We ran r2SCAN meta-GGA on tetragonal BaNiRuP2 (No. 119) and found that its shear modulus G is 44.7 GPa, its Young's modulus of elasticity is 114 GPa, its Poisson's ratio is 0.28, its theoretical density is 6.26 g/cm^3, its modulus of hydrostatic compression is 86.1 GPa and its universal anisotropic index is 0.23.
We ran r²SCAN+rVV10 on tetragonal Sr3SnS4 (No. 139) and found that its shear modulus G is 32.6 GPa, its Young's modulus of elasticity is 81.9 GPa, its Poisson's ratio is 0.26, its theoretical density is 3.99 g/cm^3, its modulus of hydrostatic compression is 55.8 GPa and its universal anisotropic index is 1.1.
We ran r2SCAN meta-GGA on monoclinic BaY2Si2S8 (No. 9) and found that its shear modulus G is 14.6 GPa, its Young's modulus of elasticity is 39.4 GPa, its Poisson's ratio is 0.35, its theoretical density is 3.36 g/cm^3, its modulus of hydrostatic compression is 43.6 GPa and its universal anisotropic index is 1.1.
When monoclinic Ca7CuPt2O12 (No. 5) is calculated with r2SCAN meta-GGA, the shear modulus G is 55.2 GPa, the Young's modulus of elasticity is 143 GPa, the Poisson's ratio is 0.30, the theoretical density is 5.57 g/cm^3, the modulus of hydrostatic compression is 116 GPa and the universal anisotropic index is 0.58.
When hexagonal HfIr3B4 (No. 176) is calculated with r2SCAN meta-GGA, the shear modulus G is 112 GPa, the Young's modulus of elasticity is 295 GPa, the Poisson's ratio is 0.32, the theoretical density is 15.2 g/cm^3, the modulus of hydrostatic compression is 277 GPa and the universal anisotropic index is 0.24.
When hexagonal SrLaPd4Sn2 (No. 187) is calculated with r2SCAN meta-GGA, the shear modulus G is 29.0 GPa, the Young's modulus of elasticity is 75.6 GPa, the Poisson's ratio is 0.31, the theoretical density is 8.00 g/cm^3, the modulus of hydrostatic compression is 59.2 GPa and the universal anisotropic index is 0.67.
Experimentally, ZnO (P63mc) has a shear modulus of 44.2 GPa (zincite, polycrystal, 298 K, 99% dense, ultrasonic interferometry), a Young's modulus of 124 GPa (298 K), a Poisson's ratio of 0.345 (isotropic average of measured elastic constants), a density of 5.606 g/cm³ (bulk) and a bulk modulus of 144 GPa (wurtzite, single crystal, average computed from measured stiffnesses). We ran r2SCAN meta-GGA on wurtzite ZnO and found that its shear modulus G is 42.1 GPa, its Young's modulus of elasticity is 115 GPa, its Poisson's ratio is 0.37, its theoretical density is 5.72 g/cm^3, its modulus of hydrostatic compression is 150 GPa and its universal anisotropic index is 0.09.
We ran r²SCAN+rVV10 on Y3Zr3RuBi2 (P-62m) and found that its shear modulus G is 44.2 GPa, its Young's modulus of elasticity is 112 GPa, its Poisson's ratio is 0.27, its theoretical density is 7.70 g/cm^3, its modulus of hydrostatic compression is 79.6 GPa and its universal anisotropic index is 0.39.
When W2Ru6B (Fm-3m) is calculated with r2SCAN meta-GGA, the shear modulus G is 180 GPa, the Young's modulus of elasticity is 455 GPa, the Poisson's ratio is 0.26, the theoretical density is 13.6 g/cm^3, the modulus of hydrostatic compression is 322 GPa and the universal anisotropic index is 0.08.
We ran r2SCAN meta-GGA on orthorhombic Ti3PdAl2 (No. 65) and found that its shear modulus G is 63.3 GPa, its Young's modulus of elasticity is 163 GPa, its Poisson's ratio is 0.29, its theoretical density is 5.28 g/cm^3, its modulus of hydrostatic compression is 129 GPa and its universal anisotropic index is 2.2.
We ran r2SCAN meta-GGA on tetragonal CeCr4Al8 (No. 139) and found that its shear modulus G is 83.8 GPa, its Young's modulus of elasticity is 192 GPa, its Poisson's ratio is 0.14, its theoretical density is 4.34 g/cm^3, its modulus of hydrostatic compression is 89.2 GPa and its universal anisotropic index is 0.08.
We ran r2SCAN meta-GGA on tetragonal V2Au3 (No. 129) and found that its shear modulus G is 48.5 GPa, its Young's modulus of elasticity is 130 GPa, its Poisson's ratio is 0.34, its theoretical density is 14 g/cm^3, its modulus of hydrostatic compression is 138 GPa and its universal anisotropic index is 4.9.
When rhombohedral Co3Ga2Al2 (No. 166) is calculated with r2SCAN meta-GGA, the shear modulus G is 79.4 GPa, the Young's modulus of elasticity is 199 GPa, the Poisson's ratio is 0.25, the theoretical density is 6.81 g/cm^3, the modulus of hydrostatic compression is 134 GPa and the universal anisotropic index is 0.61.
We ran r²SCAN+rVV10 on Ta4MoS10 (Cm) and found that its shear modulus G is 35.0 GPa, its Young's modulus of elasticity is 86.6 GPa, its Poisson's ratio is 0.24, its theoretical density is 6.56 g/cm^3, its modulus of hydrostatic compression is 39.6 GPa and its universal anisotropic index is 6.0.
We ran r2SCAN meta-GGA on cubic TaNi4Pt (No. 216) and found that its shear modulus G is 125 GPa, its Young's modulus of elasticity is 324 GPa, its Poisson's ratio is 0.29, its theoretical density is 14 g/cm^3, its modulus of hydrostatic compression is 260 GPa and its universal anisotropic index is 0.02.
We ran r2SCAN meta-GGA on hexagonal SrRh6SiP3 (No. 187) and found that its shear modulus G is 70.8 GPa, its Young's modulus of elasticity is 190 GPa, its Poisson's ratio is 0.34, its theoretical density is 8.62 g/cm^3, its modulus of hydrostatic compression is 204 GPa and its universal anisotropic index is 0.58.
We ran r2SCAN meta-GGA on hexagonal ZnTi4N3 (No. 194) and found that its shear modulus G is 125 GPa, its Young's modulus of elasticity is 310 GPa, its Poisson's ratio is 0.24, its theoretical density is 5.53 g/cm^3, its modulus of hydrostatic compression is 200 GPa and its universal anisotropic index is 0.15.
When CsNaTiO3 (Cmcm) is calculated with r2SCAN meta-GGA, the shear modulus G is 27.9 GPa, the Young's modulus of elasticity is 72.7 GPa, the Poisson's ratio is 0.30, the theoretical density is 4.41 g/cm^3, the modulus of hydrostatic compression is 55.2 GPa and the universal anisotropic index is 3.4.
When tetragonal NbGa2Al (No. 119) is calculated with r2SCAN meta-GGA, the shear modulus G is 106 GPa, the Young's modulus of elasticity is 254 GPa, the Poisson's ratio is 0.19, the theoretical density is 6.87 g/cm^3, the modulus of hydrostatic compression is 138 GPa and the universal anisotropic index is 0.20.
When triclinic P2Se7 (No. 2) is calculated with r²SCAN+rVV10, the shear modulus G is 8.9 GPa, the Young's modulus of elasticity is 22.3 GPa, the Poisson's ratio is 0.24, the theoretical density is 4.17 g/cm^3, the modulus of hydrostatic compression is 12.8 GPa and the universal anisotropic index is 2.7.
We ran r²SCAN+rVV10 on monoclinic (H5O2)(BF4) (No. 14) and found that its shear modulus G is 9.6 GPa, its Young's modulus of elasticity is 24.9 GPa, its Poisson's ratio is 0.30, its theoretical density is 1.96 g/cm^3, its modulus of hydrostatic compression is 20.3 GPa and its universal anisotropic index is 0.42.
We ran r2SCAN meta-GGA on trigonal Sc2PtAuGe2 (No. 156) and found that its shear modulus G is 50.9 GPa, its Young's modulus of elasticity is 134 GPa, its Poisson's ratio is 0.32, its theoretical density is 9.60 g/cm^3, its modulus of hydrostatic compression is 121 GPa and its universal anisotropic index is 0.60.
When cubic Ag7Ga (No. 225) is calculated with r2SCAN meta-GGA, the shear modulus G is 29.2 GPa, the Young's modulus of elasticity is 80.2 GPa, the Poisson's ratio is 0.37, the theoretical density is 10 g/cm^3, the modulus of hydrostatic compression is 103 GPa and the universal anisotropic index is 1.5.
When hexagonal Sc5Ni9Si7 (No. 174) is calculated with r2SCAN meta-GGA, the shear modulus G is 82.8 GPa, the Young's modulus of elasticity is 211 GPa, the Poisson's ratio is 0.27, the theoretical density is 5.52 g/cm^3, the modulus of hydrostatic compression is 154 GPa and the universal anisotropic index is 0.26.
We ran r2SCAN meta-GGA on hexagonal Sc3PdAl3Sn2 (No. 189) and found that its shear modulus G is 52.4 GPa, its Young's modulus of elasticity is 132 GPa, its Poisson's ratio is 0.26, its theoretical density is 5.27 g/cm^3, its modulus of hydrostatic compression is 92.4 GPa and its universal anisotropic index is 0.41.
We ran r2SCAN meta-GGA on cubic NbNi4Rh (No. 216) and found that its shear modulus G is 125 GPa, its Young's modulus of elasticity is 320 GPa, its Poisson's ratio is 0.28, its theoretical density is 9.91 g/cm^3, its modulus of hydrostatic compression is 243 GPa and its universal anisotropic index is 0.01.
Measurements on Tl4SiS4 (monoclinic) find a density of 6.59 g/cm³ (calculated from lattice parameters, X-ray). When monoclinic Tl4SiS4 (No. 9) is calculated with r²SCAN+rVV10, the shear modulus G is 8.1 GPa, the Young's modulus of elasticity is 21.7 GPa, the Poisson's ratio is 0.34, the theoretical density is 6.67 g/cm^3, the modulus of hydrostatic compression is 22.5 GPa and the universal anisotropic index is 0.92.
When monoclinic Y2IrGeSi (No. 12) is calculated with r2SCAN meta-GGA, the shear modulus G is 72.3 GPa, the Young's modulus of elasticity is 178 GPa, the Poisson's ratio is 0.23, the theoretical density is 7.82 g/cm^3, the modulus of hydrostatic compression is 110 GPa and the universal anisotropic index is 0.14.
We ran r2SCAN meta-GGA on monoclinic Ca2MgRuO6 (No. 12) and found that its shear modulus G is 58.6 GPa, its Young's modulus of elasticity is 155 GPa, its Poisson's ratio is 0.32, its theoretical density is 4.40 g/cm^3, its modulus of hydrostatic compression is 146 GPa and its universal anisotropic index is 0.80.
We ran r2SCAN meta-GGA on tetragonal Sc2MgGa (No. 123) and found that its shear modulus G is 38.6 GPa, its Young's modulus of elasticity is 96.8 GPa, its Poisson's ratio is 0.25, its theoretical density is 3.69 g/cm^3, its modulus of hydrostatic compression is 65.0 GPa and its universal anisotropic index is 2.9.
When monoclinic Ba2Au2Bi3 (No. 12) is calculated with r²SCAN+rVV10, the shear modulus G is 22.3 GPa, the Young's modulus of elasticity is 58.4 GPa, the Poisson's ratio is 0.31, the theoretical density is 10.1 g/cm^3, the modulus of hydrostatic compression is 50.1 GPa and the universal anisotropic index is 0.45.
When tetragonal SrNiRhP2 (No. 119) is calculated with r2SCAN meta-GGA, the shear modulus G is 30.7 GPa, the Young's modulus of elasticity is 81.9 GPa, the Poisson's ratio is 0.33, the theoretical density is 5.80 g/cm^3, the modulus of hydrostatic compression is 80.9 GPa and the universal anisotropic index is 0.90.